Simulation summary

With GGA-PBE, we obtain for GeSiO4 (space group C2) (under uniaxial strain of -1.5% in the [001] direction) an average volume per atom of 15.8 A^3/atom.
With MACE-MPA-0 (machine-learned potential), we obtain for HfTi3Si4 (space group Pm) (under biaxial strain of +1% in the (001) plane) an average volume per atom of 15.5 A^3/atom.
Measurements on AgCrSe2 (R3m) find a volume of 20.66 Å³/atom (4 K, diffraction). Calculations on AgCrSe2 (space group R3m) (nonmagnetic calculation) with GGA-PBEsol yield an average volume per atom of 17.6 A^3/atom.
Calculations on Pb2HfTiO6 (space group Pmm2) (under biaxial strain of -0.8% in the (001) plane) with GGA-PBE yield an average volume per atom of 13.9 A^3/atom.
With rVV10, we obtain for WSSe (space group R3m) an average volume per atom of 19.9 A^3/atom.
With GGA-PBE, we obtain for HoFe4C4 (space group P42/nmc) an average volume per atom of 9.0 A^3/atom.
Calculations on SnGe (space group P63/mmc) with r2SCAN meta-GGA yield an average volume per atom of 24.0 A^3/atom.
With EAM (force field), we obtain for PdAu (space group R-3m) (+2.25% biaxial strain in the (10-10) plane) an average volume per atom of 16.1 A^3/atom.
Calculations on CsRbSn2Br6 (space group P4/mmm) with GGA-PBE yield an average volume per atom of 41.0 A^3/atom.
With DFT-LDA, we obtain for CdZnTe2 (space group R3m) (under biaxial strain of -1.5% in the (0001) plane) an average volume per atom of 29.3 A^3/atom.
Calculations on MgCdSiGeO6 (space group R3) with r2SCAN meta-GGA yield an average volume per atom of 9.4 A^3/atom.
Calculations on Pb2ZrTiO6 (space group P4mm) (under biaxial strain of +2.4% in the (001) plane) with PET-OMat-S (machine-learned potential) yield an average volume per atom of 14.2 A^3/atom.
Experiment gives SrPd2 (Fd-3m) a volume of 19.77 Å³/atom (diffraction). Calculations on cubic Laves phase SrPd2 (space group Fd-3m) with r2SCAN meta-GGA yield an average volume per atom of 20.3 A^3/atom.
Experimentally, unstrained Li2CaGeO4 (I-42m) has a volume of 10.89 Å³/atom (diffraction). Calculations on Li2CaGeO4 (space group I-42m) (under biaxial strain of -1% in the (001) plane) with GGA-PBE yield an average volume per atom of 11.3 A^3/atom.
Calculations on MgZnO2 (space group R-3m) (under biaxial strain of -1.2% in the (0001) plane) with rigid-ion Morse (force field) yield an average volume per atom of 9.1 A^3/atom.
With GGA-PBE, we obtain for MoZn3 (space group Pm-3m) an average volume per atom of 14.4 A^3/atom.
With MACE-MPA-0 (machine-learned potential), we obtain for MgZn2O3 (space group Cm) an average volume per atom of 12.3 A^3/atom.
With SevenNet-l3i5 (machine-learned potential), we obtain for HfZrO4 (space group I41/a) an average volume per atom of 11.5 A^3/atom.
Calculations on PtMoS4 (space group P2/m) (under 1 GPa) with optB88-vdW yield an average volume per atom of 18.9 A^3/atom.
With SevenNet-0+D3(BJ) (machine-learned potential), we obtain for LaBiAl2O6 (space group R32) an average volume per atom of 10.8 A^3/atom.
Calculations on Si3P4 (space group P63/m) (under 2 GPa) with PBE+D3 yield an average volume per atom of 21.1 A^3/atom.
With PET-OMat-S (machine-learned potential), we obtain for TaWC2 (space group R-3m) an average volume per atom of 10.8 A^3/atom.
Calculations on Nb2InC MAX phase with PET-OMAD-S (machine-learned potential) yield an average volume per atom of 15.5 A^3/atom.
Calculations on Ti2NBr (space group P-6m2) with PET-OMat-S (machine-learned potential) yield an average volume per atom of 13.7 A^3/atom.
With GGA-PBEsol, we obtain for InGaAl2P4 (space group R3m) an average volume per atom of 21.5 A^3/atom.
With rSCAN, we obtain for Ba2SnTiO6 (space group Fm-3m) an average volume per atom of 13.4 A^3/atom.
Calculations on Mo7W (space group Im-3m) (under uniaxial strain of -3% in the [001] direction) with MACE-MPA-0 (machine-learned potential) yield an average volume per atom of 15.5 A^3/atom.
Calculations on SnGa7 (space group R3) with GGA-PBE yield an average volume per atom of 20.5 A^3/atom.
Calculations on Sn3Ge4Si3 (space group Cm) with PET-MAD-S 1.6 (machine-learned potential) yield an average volume per atom of 25.5 A^3/atom.
Calculations on Y2TlAs3 (space group P-6m2) with GGA-PBEsol yield an average volume per atom of 24.6 A^3/atom.
Experimentally, unstrained ZnMn2O4 (I41/amd) has a volume of 10.80 Å³/atom (diffraction). Calculations on tetragonal spinel ZnMn2O4 (under uniaxial strain of +1.2% in the [001] direction) with PET-OMat-S (machine-learned potential) (remark: not the ground state) yield an average volume per atom of 11.4 A^3/atom.
With GGA-PBEsol, we obtain for Ga2AlPAs2 (space group Cm) (+1% biaxial strain in the (001) plane) an average volume per atom of 22.1 A^3/atom.